Computed values

When CdZn5S4Te2 (space group P3m1, no. 156) is calculated with PBEsol, the energy of formation is -0.6 eV per atom.
We ran r2SCAN on YAlB (space group Cmcm) and found that its energy of formation is -0.3 eV per atom.
When niobium diboride (NbB2) (space group R-3m, no. 166) is calculated with PBEsol, the energy of formation is -0.3 eV per atom. Experiment gives NbB2 (P6/mmm) a formation enthalpy of -0.8841 eV/atom (298 K, fluorine bomb calorimetry).
When SnGe2C2 (space group Imm2) is calculated with AM05+SOC (remark: doubtful: it includes the strain energy of another functional's geometry), the energy of formation is 1.1 eV per atom.
We ran AM05 on Cu2As (space group Fm-3m, no. 225) and found that its energy of formation is 0.1 eV per atom.
When Ti3MoRu2 (space group Cmmm, no. 65) is calculated with HSE06, the energy of formation is -0.7 eV per atom.
When Pt3Si2 (space group P-3m1, no. 164) is calculated with MS-PBEl, the energy of formation is -0.5 eV per atom.
When Al3B2P5 (space group Imm2, no. 44) is calculated with SevenNet-0 (machine-learned potential), the energy of formation is -0.4 eV per atom.
We ran OFR2 on ordered Hf0.5Ti0.5Se2 (space group C2/m, no. 12) (remark: doubtful: it includes the strain energy of another functional's geometry) and found that its energy of formation is -1.3 eV per atom.
When CaZrZnGa (space group F-43m, no. 216) is calculated with r2SCAN, the energy of formation is -0.2 eV per atom.
We ran WC on Ga4AlBP6 (space group P3m1, no. 156) (remark: doubtful: it includes the strain energy of another functional's geometry) and found that its energy of formation is -0.3 eV per atom.
When Ta3VO10 (space group P1, no. 1) is calculated with HSE06, the energy of formation is -2.7 eV per atom.
We ran HSE06 on CdZn2O3 (space group P3m1, no. 156) and found that its energy of formation is -1.3 eV per atom.
We ran PBEsol on W2Co3Al (space group Cmmm, no. 65) and found that its energy of formation is -0.1 eV per atom.
When Zr2CuAl (space group I4/mmm, no. 139) is calculated with SCAN (remark: doubtful: it includes the strain energy of another functional's geometry), the energy of formation is -0.3 eV per atom.
When YZnAsO (space group P4/nmm) is calculated with MACE-MPA-0 (machine-learned potential), the energy of formation is -1.9 eV per atom.
We ran PBEsol on ordered ScTa0.5Nb0.5Se4 (space group C2, no. 5) and found that its energy of formation is -1.0 eV per atom.
When AgCu2PS4 (space group I-42m) is calculated with r2SCAN+D4, the energy of formation is -0.4 eV per atom.
When Cs2Li2SeTe (space group P4mm) is calculated with r2SCAN, the energy of formation is -1.3 eV per atom.
When Co4CdInGe4 (space group C2/m, no. 12) is calculated with HSE06, the energy of formation is 0.2 eV per atom.
We ran LDA on TaWRu4Ir2 (space group C2/m, no. 12) and found that its energy of formation is -0.3 eV per atom.
When SrCaAuP (space group F-43m, no. 216) is calculated with PBEsol, the energy of formation is -0.9 eV per atom.
When Cs2CaS2O8 (space group R-3m) is calculated with r2SCAN, the energy of formation is -2.2 eV per atom.
When Al6As5Sb (space group P-4m2, no. 115) is calculated with PET-OMat-S (machine-learned potential), the energy of formation is -0.4 eV per atom.